Calculated properties

tetragonal Al₄Cu₃Ru (P4/mmm) by MACE-MPA-0 (machine-learned potential) → atomic volume 13.3 Å³ per atom
tetragonal Cu₄Ti₃ (I4/mmm), uniaxial strain ε = -1% along [001] by r2SCAN → magnetization M 0.06 μ_B/atom
A15 IrNb₃ by LDA → atomic volume 16.4 Å³ per atom; vs measured: volume = 16.92 Å³/atom (diffraction)
tetragonal Sr₂Si₃Al₅ (P4̄m2) by r2SCAN (remark: doubtful) → average DOS within approximately ±0.2 eV of the Fermi level 0.366 states/eV per atom
TiW2Pt (Ama2) by HSE06 → formation energy -0.28 eV atom⁻¹
monoclinic GeTiO₄ (Cc), (100) biaxial strain, ε = -2% by HSE12 → computed VBM–CBM gap 6.86 eV
trigonal Zn₂MgS₃ (P3m1), under an applied pressure of 1 GPa by LDA → atomic volume 19.8 Å³ per atom
AuGeP2 (I-42d) by HSE06 → computed VBM–CBM gap 0.00 eV